{"formula": "ordered GeS0.5Se0.25Te0.25", "sg": "Cc, No. 9", "case": "Bi substituting for Te, 1 in every 4 substituted", "xc": "DFT (r2SCAN)", "calculated widest gap in the density of states around EF [eV]": 0.331, "calculated E_LUMO − E_HOMO [eV]": 0.000}
{"formula": "Mn2SrC2 (100)", "sg": "I4/mmm, No. 139", "case": "thickness t = 7.1 Å", "xc": "DFT-PBEsol", "E_vac − EF [eV]": 3.74}
{"formula": "NbZr4C4", "sg": "I4/m, No. 87", "xc": "hybrid DFT (HSE06)", "remark": "doubtful: it includes the strain energy of another functional's geometry", "formation energy from the elements [eV/atom]": -0.88}
{"formula": "TiCaN2 (100)", "sg": "Pmmn, No. 59", "case": "thickness t = 5.4 Å", "xc": "DFT (LDA)", "calculated energy band gap [eV]": 1.55}
{"formula": "ZnPtZr", "sg": "P-62m, No. 189", "xc": "WC", "density of states within about 0.4 eV of the Fermi energy [states/eV per atom]": 0.648}
{"formula": "Mo5Ta3", "sg": "I4/mmm, No. 139", "xc": "vdW-DF2", "density of states within about 0.2 eV of the Fermi energy [states/eV per atom]": 0.542}
{"formula": "AgTi2 (101)", "sg": "I4/mmm, No. 139", "case": "thickness t = 8.4 Å", "xc": "DFT (r2SCAN)", "density of states within about 0.2 eV of the Fermi energy [states/eV per atom]": 1.023}
{"formula": "Zn2CdTe3", "sg": "Cc, No. 9", "case": "Tl substituting for Cd, 1 in every 6 substituted", "xc": "DFT (r2SCAN)", "substitution energy [eV]": 1.39}
{"formula": "Fe3MnTe4", "sg": "P-43m, No. 215", "xc": "N12", "remark": "not the ground state", "net magnetic moment μ [μB per atom]": 0.72}
{"formula": "Sc4GeTe4 (110)", "sg": "C2/m, No. 12", "case": "thickness t = 7.6 Å", "xc": "DFT-PBEsol", "ionisation energy [eV]": 4.59}
{"formula": "ordered Mg0.5Hg0.5Se (110)", "sg": "I-42d, No. 122", "case": "thickness t = 6.4 Å", "xc": "hybrid DFT (HSE06)", "avg. NN distance rNN [Å]": 2.544, "height difference between the highest and lowest nuclei in the film [Å]": 4.699, "minimum interatomic distance [Å]": 2.512}
{"formula": "Lu4Te3SO3", "sg": "C2, No. 5", "xc": "MACE-MPA-0 (machine-learned potential)", "formation energy from the elements [eV/atom]": -2.38}
{"formula": "Ga4N3P (11-20)", "sg": "R3m, No. 160", "case": "thickness t = 8.3 Å", "xc": "r2SCAN+SOC", "calculated energy band gap [eV]": 0.76}
{"formula": "VCu3Ba2S6", "sg": "C2/c, No. 15", "case": "P substituting for S (4-fold site), 1 in every 12 substituted", "xc": "DFT-PBEsol", "calculated widest gap in the density of states around EF [eV]": 0.560, "calculated E_LUMO − E_HOMO [eV]": 0.000}
{"formula": "wurtzite CdTe (10-10)", "sg": "P63mc, No. 186", "case": "thickness t = 15.8 Å", "xc": "PET-OMat-S (machine-learned potential)", "surface energy [J/m2]": 0.17}
{"formula": "RhSrKH6", "sg": "F-43m, No. 216", "case": "neutral interstitial H, 36-atom host supercell, chemical potentials taken from the elemental phases", "xc": "DFT (LDA)", "remark": "doubtful: it includes the strain energy of another functional's geometry", "formation energy [eV]": 1.24}
{"formula": "full-Heusler Co2MnSi", "case": "Sb substituting for Si, 1 in every 8 substituted", "xc": "PBEsol+DMFT", "largest lasting magnetic moment of any d shell in the paramagnetic regime [Bohr magnetons]": 3.364, "maximum instantaneous local moment of a d shell [Bohr magnetons]": 3.550}
{"formula": "γ-Si3N4", "sg": "Fd-3m", "xc": "DD-RSH-CAM", "calculated energy band gap [eV]": 5.60, "measured": "band gap = 5.05 eV"}
{"formula": "Cd3B2O6", "sg": "P-1, No. 2", "case": "neutral Cd vacancy (site 3 of 3), 44-atom host supercell, chemical potentials taken from the elemental phases", "xc": "DFT (r2SCAN)", "formation energy [eV]": 5.43}
{"formula": "ordered Ga0.75Al0.25P0.5Sb0.5 (11-20)", "sg": "P3m1, No. 156", "case": "thickness t = 4.1 Å", "xc": "DFT (r2SCAN)", "ionisation energy [eV]": 5.60}
{"formula": "Sr2AgCu3As4", "sg": "P-4m2", "case": "neutral Ag-on-Cu antisite (4-fold site), 30-atom cell", "xc": "DFT (r2SCAN)", "density of states within about 0.4 eV of the Fermi energy [states/eV per atom]": 0.331}
{"formula": "AlAu4Pd", "sg": "Amm2, No. 38", "xc": "vdW-DF-cx", "calculated energy band gap [eV]": 0.00}
{"formula": "Cs2TaSI5", "sg": "I4mm", "case": "Br substituting for S, 1 in 4", "xc": "hybrid DFT (HSE06)", "calculated E_LUMO − E_HOMO [eV]": 1.013, "net spin magnetization integrated over the cell [Bohr magnetons]": 1, "maximum local spin moment [Bohr magnetons]": 0.721}
{"formula": "CuCsAs", "sg": "C2/m, No. 12", "xc": "GAM", "density of states within about 0.4 eV of the Fermi energy [states/eV per atom]": 0.633}
{"formula": "Mg2Ir2Li3Zn", "sg": "C222", "xc": "TM", "calculated energy band gap [eV]": 0.00}
{"formula": "PtV (110)", "sg": "P4/mmm, No. 123", "case": "thickness t = 13.2 Å", "xc": "DFT-PBEsol", "density of states within about 0.2 eV of the Fermi energy [states/eV per atom]": 0.982}
{"formula": "Ir3Ta (0001)", "sg": "R-3m, No. 166", "case": "thickness t = 17.8 Å", "xc": "DFT (LDA)", "density of states within about 0.2 eV of the Fermi energy [states/eV per atom]": 0.579}
{"formula": "Pb2MgSSe2", "sg": "P3m1, No. 156", "case": "neutral Pb-on-S antisite, supercell size: 24 atoms", "xc": "AM05", "remark": "doubtful: the moment doesn't fit the electron count, so bands are partly filled on this k-mesh", "net spin magnetization integrated over the cell [Bohr magnetons]": 1.665, "maximum local spin moment [Bohr magnetons]": 0.297}
{"formula": "Zn2PAt (110)", "sg": "I-42d, No. 122", "case": "thickness t = 8.5 Å", "xc": "HSE12", "E_vac − E_CBM [eV]": 3.24}
{"formula": "DySBr", "sg": "Pmmn, No. 59", "case": "2D sheet, N = 2 layers", "xc": "HSE06+D3(BJ)", "maximum local spin moment [Bohr magnetons]": 4.925}
{"formula": "TeBr4", "sg": "C2/c, No. 15", "case": "neutral Br vacancy (1-fold site), supercell size: 30 atoms", "xc": "HSE06+D3(BJ)", "remark": "doubtful", "calculated widest gap in the density of states around EF [eV]": 1.420}
{"formula": "Mo4Mg3CaO16", "sg": "C2, No. 5", "xc": "hybrid DFT (HSE06)", "remark": "doubtful: it includes the strain energy of another functional's geometry", "enthalpy of mixing ΔH_mix from the P2/c end members MgMoO4 and CaMoO4 [meV per atom]": 26.15}